Simulation summary

According to PET-OMAD-S+D3(BJ) (machine-learned potential), ZrTiGe2O8 (Cmm2) has a volume of 10 Å³/atom. According to DFT-HSE06, NaCl-type LaTe has a volume of 34 Å³/atom. When LaTe (Fm-3m) is measured, the volume is 33.11 Å³/atom (diffraction). According to PET-OMAD-S (machine-learned potential), In5AlAs4Sb2 (Pm) has a volume of 29 Å³/atom. According to r2SCAN+D3(BJ)-ATM, Zr4CN3 (P-3m1) has a volume of 12 Å³/atom.